Computed values

Crystal  Space group  System  Method  Remark  Result  expt.
PdYCd  P-62m, no. 189  -  SevenNet-0 (machine-learned potential)  -  Voigt–Reuss–Hill shear modulus 12.46 GPa; isotropic Young's modulus in the Voigt–Reuss–Hill (VRH) scheme 35.47 GPa; C<sub>11</sub> 102.9 GPa; C<sub>12</sub> 79.36 GPa; C<sub>13</sub> 71.43 GPa; C<sub>33</sub> 73.19 GPa  -
Al<sub>2</sub>Ga<sub>3</sub>P<sub>5</sub>  Cm, no. 8  -3% uniaxial strain along [100]  GFN1-xTB (tight binding)  -  atomic volume 21.6 Å^3/atom  -
TiZrPb<sub>2</sub>O<sub>6</sub>  P4/mmm, no. 123  -  revTPSS  -  computed minimum direct band gap 1.723 eV  -
SnGe<sub>4</sub>SeTe<sub>4</sub>  Cm, no. 8  -3% biaxial strain in the (100) plane, other dimensions held  r2SCAN+rVV10  -  mean nearest-neighbor separation 2.784 Å; shortest bond length from Ge to its first coordination sphere 2.783 Å; longest Ge–neighbour distance in the first coordination sphere 3.044 Å  -
GeSi3  R3m  +2% biaxial strain in the (0001) plane, other dimensions held  GGA-PBEsol  doubtful  strain energy per atom 10.98 meV per atom  -
TaRuCoTi  P4mm  -  GGA-PBE  doubtful  magnetic moment per atom 0.39 Bohr magnetons per atom  -
NiPtFe<sub>2</sub>  Pmmm, no. 47  +3% biaxial strain in the (010) plane  GGA-PBEsol  doubtful  strain energy per atom 18.81 meV per atom  -
B<sub>6</sub>N<sub>5</sub>As  R32, no. 155  at 1.5 GPa  rev-vdW-DF2  -  unit-cell edge length a 4.617 Å; unit cell dimension c 19.07 Å; D<sub>calc</sub> 2.969 g/cm3; mean nearest-neighbor separation 1.512 Å; shortest bond length from As to its first coordination sphere 1.819 Å; longest As–neighbour distance in the first coordination sphere 1.819 Å  -
YAlO3  R-3c  -  LDA  doubtful: it includes the strain energy of another functional's geometry  relative total energy (Pm-3m phase taken as zero) -102.9 meV per atom  -
Bi<sub>2</sub>Zn<sub>3</sub>  Pn-3m, no. 224  -  PET-OMAD-S (machine-learned potential)  -  lowest zone-center optical phonon frequency (negative if imaginary) -43.16 cm⁻¹  -
Ti2CSn MAX phase  P63/mmc  -  GGA-PBE  -  density of states N(E) averaged over approximately E<sub>F</sub> ± 0.2 eV 0.483 states/eV per atom  -
cubic ZrOS  -  -0.75% uniaxial strain along [111]  GGA-PBE  -  strain energy per atom 0.395 meV per atom; uniaxial stress (+ tensile, − compressive) -1.069 GPa  -
SnPbO<sub>3</sub>  P4mm, no. 99  -  GGA-PBEsol  -  lowest zone-center optical phonon frequency (negative if imaginary) -65.92 cm⁻¹  -
MnMgS<sub>2</sub>  P-4m2, no. 115  -  GGA-PBE  -  formation energy -1.03 eV atom⁻¹  -
Mg<sub>8</sub>S<sub>7</sub>Se  P3m1, no. 156  +1% uniaxial strain along [1-100], other dimensions held  HSE06@PBE  -  computed bandgap 3.47 eV  -
CuAu-type BiLi  -  +2.4% uniaxial strain along [100]  LDA (VWN)+SOC  -  computed bandgap 0.00 eV  unstrained BiLi (α, L1_0, P4/mmm): band gap 0 eV (a metal, no gap)
W<sub>2</sub>TaCN<sub>2</sub>  P3m1, no. 156  -  PET-OMat-S (machine-learned potential)  -  atomic volume 10.7 Å^3/atom  -
Sn<sub>3</sub>GeSe<sub>8</sub>  P2/m, no. 10  -  rev-vdW-DF2  -  unit-cell edge length a 6.603 Å; b-axis length 3.813 Å; unit cell dimension c 12.11 Å; D<sub>calc</sub> 5.776 g/cm3; mean nearest-neighbor separation 2.689 Å; β angle of the conventional unit cell 90.15 °  -
RbAu4Al6  P-6m2  -  PET-OMat-S (machine-learned potential)  -  atomic volume 19.2 Å^3/atom  -
Y2ZnCrO6  P21/c  -  r²SCAN  -  magnetic moment per atom 0.20 Bohr magnetons per atom  -
VTi  R-3m, no. 166  -  GGA-PBE  -  density of states N(E) averaged over approximately E<sub>F</sub> ± 0.2 eV 1.730 states/eV per atom; average Fermi velocity 3.342 10⁵ m/s; relative total energy (P-6m2 phase taken as zero) -5.17 meV per atom  -
Au<sub>5</sub>Ag<sub>3</sub>  I4/mmm, no. 139  +2% biaxial strain in the (110) plane  GGA-PBEsol  -  strain perpendicular to the (110) plane -3.166 %  -
TaSe<sub>2</sub>  P6<sub>3</sub>/mmc, no. 194  +1.5% biaxial strain in the (0001) plane  PBE+D3(BJ)  -  unit-cell edge length a 3.477 Å; unit cell dimension c 12.62 Å; D<sub>calc</sub> 8.522 g/cm3; mean nearest-neighbor separation 2.607 Å; shortest bond length from Se to its first coordination sphere 2.607 Å; longest Se–neighbour distance in the first coordination sphere 2.607 Å  unstrained TaSe2 (2H, P63/mmc): a = 3.431 Å, density 8.66 g/cm³
InGe<sub>2</sub>TaTe<sub>8</sub>  Cm, no. 8  -0.75% uniaxial strain along [010]  PBE+D3(BJ)  -  unit-cell edge length a 15.35 Å; b-axis length 3.888 Å; unit cell dimension c 11.32 Å; D<sub>calc</sub> 7.204 g/cm3; mean nearest-neighbor separation 2.754 Å; shortest bond length from In to its first coordination sphere 2.823 Å  -
MnCdTe<sub>2</sub>  Cm, no. 8  -  GGA-PBEsol  -  atomic volume 31.4 Å^3/atom  -
TaNbN2  P-6m2  +3.6% biaxial strain in the (10-10) plane  GGA-PBEsol  -  atomic volume 10.9 Å^3/atom  -
BaAl2HfO6  R32  on the lattice of BaAl2TiO6  HSE03  -  computed bandgap 4.44 eV  -
VHI  P6<sub>3</sub>/mmc, no. 194  -  SevenNet-0 (machine-learned potential)  -  atomic volume 23.2 Å^3/atom  -
MnCoNi2  Pmmm  -  r²SCAN  doubtful: it includes the strain energy of another functional's geometry  formation energy -0.01 eV atom⁻¹  -
Ag<sub>2</sub>KPS<sub>4</sub>  I-42m, no. 121  -  GGA-PBE  -  computed bandgap 1.24 eV  band gap 2.92 eV (powder, optical absorption edge)
NbMoSe2Te2  P-6m2  -  rev-vdW-DF2  -  density of states N(E) averaged over approximately E<sub>F</sub> ± 0.2 eV 0.596 states/eV per atom  -
SnZrSi<sub>2</sub>O<sub>8</sub>  Immm, no. 71  -3% biaxial strain in the (001) plane  CHGNet 0.3.0 (machine-learned potential)  -  atomic volume 9.8 Å^3/atom  -